DFT results

r2SCAN predicts that L21 NbCo2Ga has an average volume per atom of 13.0 A^3/atom. In experiments on it, the volume is 13.17 Å³/atom (diffraction).
LDA predicts that a P dopant on a C site in Ni6Zn2C (P4/mmm, tetragonal) (substituted fraction x = 1/4) has a DOS within ~0.4 eV of E_F of 0.684 states/eV per atom.
r2SCAN predicts that a neutral As-on-Sn antisite (site 3 of 3) in Ba2Au3Sn4As (P-4m2, tetragonal) (30 atoms per supercell) has a DOS within ~0.4 eV of E_F of 0.368 states/eV per atom.
r2SCAN gives a (0001)-oriented Ca3Sn surface (P63/mmc, hexagonal) (11.1 Å thick layer) a vacuum work function of 3.09 eV.